First-principles data

Crystal	Symmetry	System	Functional	Remark	Cell volume per atom [Å^3/atom]	experimental value
GaVO4	P2/c	-	BEEF-vdW	-	10.1	-
CuFe₃Sb₄Te₄	#6	-	SevenNet-0 (machine-learned potential)	not the ground state; doubtful: it relaxed to a cell whose proportions differ from the given one's by over 8%	30.7	-
TaN	P63/mmc	-	PET-OMat-S (machine-learned potential)	-	10.7	volume 9.89 Å³/atom (diffraction)
BiRu₂Sb	#26	(1+1) SL	PBEsol	-	19.1	-